With DFT-PBE, we obtain for α-Nb2C (No. 62) a lattice parameter a of 10.966 Å, a b lattice parameter of 3.100 Å and a lattice parameter c of 4.989 Å.
Calculations on cerium rhodium arsenide (CeRhAs) (No. 62) with DFT-PBE yield a lattice parameter a of 7.592 Å, a b lattice parameter of 4.397 Å and a lattice parameter c of 7.289 Å. Measurements on it find a = 7.535, b = 4.308, c = 7.365 Å (on the paper's own axes).